We ran DFT-LDA on Cu₃Al (P-3m1, no. 164) (under an applied pressure of 2 GPa) and found that its mean atomic volume is 11.7 Å³/atom.
When GdTiGe (I4/mmm, no. 139) (under biaxial strain of -1% in the (001) plane) is calculated with GGA-PBEsol, the lattice parameter a is 3.962 Å, the lattice parameter c is 15.57 Å, the density is 7.546 g/cm³, the average nearest-neighbor distance is 2.791 Å, the minimum distance from Gd to its nearest neighbors is 2.939 Å and the maximum first-shell bond length around gadolinium is 3.620 Å. In the lab, unstrained GdTiGe (I4/mmm) shows a = 4.067, c = 15.475 Å (diffraction).